First-principles data

W2Sn3S5Se5 [P3m1] | LDA | formation energy -0.39 eV/atom
indium scandium oxide (InScO3) [C2/m] | HSE06 | calculated band gap 4.55 eV
cadmium selenate [Cmcm], at the lattice parameters of MgSeO4 | CHGNet 0.3.0 (machine-learned potential) | lowest optical phonon at the zone centre (negative if imaginary) -75.23 cm⁻¹
In3Ga2AlP6 [P3m1] | PET-MAD-S 1.6 (machine-learned potential) | formation energy -0.44 eV/atom
TaVCo6 [P-6m2], at 8 GPa | AM05 | density of states within about 0.2 eV of the Fermi level 0.911 states/eV per atom
hafnium titanium silicide (HfTi3Si4) [Pm], +1.5% equibiaxial strain in (001) | PET-OMAD-S (machine-learned potential) | energy relative to the unstrained cell 5.602 meV/atom | mean in-plane stress, positive in tension 3.917 GPa
indium gallium phosphide (InGa2P3) [C222] | PET-OMat-S+D3(BJ) (machine-learned potential) | volume 21.9 Å³/atom
cristobalite-like boron phosphate | PET-OMat-S (machine-learned potential) | bulk modulus 60 GPa [expt.: bulk modulus = 56 GPa (powder, high-pressure X-ray diffraction)]
ZrPbSi2O8 [Pmmm], at 7.5 GPa | PET-MAD-S 1.6 (machine-learned potential) | volume 10.5 Å³/atom
aluminum indium antimonide (AlIn3Sb4) [P-43m] | WC (remark: without LO-TO splitting) | highest zone-center phonon 294 cm-1
Sn5Ge4Si [Cm], +2% uniaxial strain along [010] | r2SCAN | calculated band gap 0.00 eV
BiNbP2I2 [P2/m] | LDA | calculated band gap 0.00 eV
V2MnFe [P4/mmm] | vdW-DF-cx | volume 11.5 Å³/atom
WMo intermetallic [Cmmm], -0.75% equibiaxial strain in (010) | PBE | density of states within about 0.2 eV of the Fermi level 0.532 states/eV per atom | mean Fermi velocity 7.548 10⁵ m/s | mean in-plane stress, positive in tension -3.614 GPa
Ni3Sn2Bi2 intermetallic [Cm], [100] axis strained uniaxially by +2% | r2SCAN+rVV10 | density of states within about 0.2 eV of the Fermi level 0.417 states/eV per atom
ScInN2 [P4/mmm], -1.5% uniaxial strain along [001] | PBE (remark: without LO-TO splitting) | highest zone-center phonon 519 cm-1
CTiO4 [F-43m] | PBE | lowest optical phonon at the zone centre (negative if imaginary) -84.92 cm⁻¹
In3Sb2As [I-4m2] | r2SCAN+D4 | volume 32.6 Å³/atom
GeBi2SeTe3, 2D sheet | HSE06@PBE | calculated band gap 0.54 eV
WMn2Sn intermetallic [Fm-3m], +2.4% equibiaxial strain in (001) | PET-MAD-S 1.6 (machine-learned potential) | energy relative to the unstrained cell 17.50 meV/atom | mean in-plane stress, positive in tension 8.630 GPa
nickel aluminum antimonide (Ni2AlSb) [P4mm] | LDA (VWN) | density of states within about 0.2 eV of the Fermi level 0.419 states/eV per atom | mean Fermi velocity 4.986 10⁵ m/s
Ba2HfTiO6 [P4/mmm] | HSE06 (remark: doubtful: it includes the strain energy of another functional's geometry) | energy relative to the Pmm2 order 9.054 meV/atom
niobium rhenium sulfide (NbReS4), 2D sheet | PBE | electron affinity 4.48 eV
In5TlBi6 intermetallic [P-4m2] | PET-MAD-S 1.6 (machine-learned potential) | elastic constant C44 17.20 GPa
full-Heusler TaRu2Al | PET-OMat-S (machine-learned potential) | volume 14.8 Å³/atom
titanium orthosilicate [Cmmm] | r2SCAN | electron effective mass 0.91 m_e
VTi3Si4 [Pm] | PBE | mean distance from the V site to its 7 nearest neighbours 2.575 Å
cubic K2SnBr6 [Fm-3m] | PBEsol+D3 | calculated smallest direct gap 1.082 eV
hafnium zirconium titanium oxide (HfZr2TiO8) [I-42m] | PBE | hole mass (harmonic mean over directions) 1.710 m_e
PZT 50/50 [P4/mmm] | PBE | volume 13.6 Å³/atom
potassium arsenite [Pbcm] | PBEsol | longest distance from As to its first shell of neighbours 1.863 Å
titanium chromium nitride (Ti2CrN3) [P-3m1], [0001] axis strained uniaxially by +3% | PBE | lattice constant a 2.979 Å | lattice constant c 7.397 Å | density 5.543 g/cm³ | mean distance to the nearest neighbour 2.107 Å | shortest distance from Ti to its first shell of neighbours 2.126 Å | longest distance from Ti to its first shell of neighbours 2.135 Å